PET-OMat-S (machine-learned potential) run on RuPSe [P21/c] finished: formation energy = -0.45 eV/atom
PET-MAD-S 1.6+D3(BJ) (machine-learned potential) run on InGa₂P₃ [P3m1], (0001) in-plane biaxial strain of -0.8% finished: energy relative to the unstrained cell = 1.450 meV/atom, mean in-plane stress, positive in tension = -1.356 GPa
GGA-PBEsol run on CaSc₂AlO [P4/mmm] finished: elastic constant C33 = 169.5 GPa, elastic constant C44 = 62.84 GPa, Drude plasma energy (mean over directions) = 2.889 eV, Drude plasma energy (in the basal plane) = 3.061 eV, Drude plasma energy (along c) = 2.509 eV, resistivity times mean free path, ρλ (mean over directions) = 20.50 10⁻¹⁶ Ω m²
GGA-PBEsol run on CaScB4 [P6/mmm] finished: resistivity from phonons at 300 K (in the basal plane) = 12.38 μΩ cm, resistivity from phonons at 300 K (along c) = 101.5 μΩ cm, electron-phonon coupling constant λ = 0.278, electrons' mean free path at 300 K = 11.05 nm
SCAN run on TlCu₂InCl₆ [R3̄] finished: electron effective mass = 0.48 m_e
r²SCAN run on KAuSe2 [P4/mbm], -3% biaxial strain in the (100) plane finished: lattice constant c = 3.583 Å, density = 6.058 g/cm³, mean distance to the nearest neighbour = 2.708 Å, shortest distance from K to its first shell of neighbours = 3.399 Å, longest distance from K to its first shell of neighbours = 3.995 Å, strain normal to the (100) plane = 2.741 % [measured: unstrained KAuSe2 (P4/mbm): a = 7.699, c = 3.665 Å (diffraction)]
HSE run on MnFe₂Co₃ [P4/mmm], (110) in-plane biaxial strain of +2.4% finished: calculated band gap = 0.00 eV
HSE run on TiSnPtSe₆ [P312] finished: calculated band gap = 0.82 eV
r²SCAN run on Ba3SrH6Br2 [Cm] finished: highest zone-centre vibration of the computed cell = 998.1 cm⁻¹, energy of mixing from Ba2H3Br and Sr2H3Br in the P-3m1 structure = 6.757 meV/atom
LDA run on MgYCu2 [Fm-3m], on the lattice of MgYAu2 finished: calculated band gap = 0.00 eV
PBEsol+D3 run on Li₂GeSe₃ [Imm2] finished: volume = 22.9 Å³/atom
N12 run on Ag₂FeInO₄ [C2/m] (remark: doubtful: it includes the strain energy of another functional's geometry) finished: formation energy = -0.81 eV/atom
HSE run on BaMgAg₂Te₂F₂ [P4mm] finished: calculated band gap = 0.89 eV
GGA-PBEsol run on Cs₂ZrF₆ [P3̄m1] finished: static dielectric constant = 9.2
GGA-PBEsol run on ZrNiCuAl [F4̄3m] finished: formation energy = -0.52 eV/atom
HISS+SOC run on Na2HfSO6 [R-3] finished: volume = 9.9 Å³/atom
r²SCAN run on TlCu3S2 [C2/m] finished: highest zone-centre vibration of the computed cell = 328.4 cm⁻¹
DD-r2SCANH run on Mg2CdZnSe4 [Cm], +0.8% biaxial strain in the (001) plane finished: calculated smallest direct gap = 3.233 eV
GGA-PBEsol run on RuCoNiAl₃ [P4mm] finished: density of states within about 0.2 eV of the Fermi level = 0.399 states/eV per atom, shear modulus (Hill average) = 110.3 GPa, Young's modulus (Hill average) = 277.7 GPa, elastic constant C11 = 292.1 GPa, elastic constant C12 = 146.0 GPa, elastic constant C13 = 128.5 GPa
HSE06+D3 run on 3R-InSe finished: calculated smallest direct gap = 1.232 eV [measured: smallest direct gap = 1.35 eV (rhombohedral)]
GGA-PBEsol run on KInO₂ [P6₃/mmc] (remark: without LO-TO splitting) finished: highest zone-center phonon = 497 cm-1
r²SCAN run on Hf₂CSb [R3̄m] finished: resistivity from phonons at 300 K (in the basal plane) = 24.88 μΩ cm, resistivity from phonons at 300 K (along c) = 96.08 μΩ cm, electron-phonon coupling constant λ = 0.708, electrons' mean free path at 300 K = 4.020 nm
GGA-PBEsol run on TiSi₆C₇ [R3m] (remark: without LO-TO splitting) finished: highest zone-center phonon = 909 cm-1
AM05 run on YGe₃ [Cmcm], +2.4% (010) biaxial strain, out-of-plane dimension fixed finished: density of states within about 0.2 eV of the Fermi level = 0.338 states/eV per atom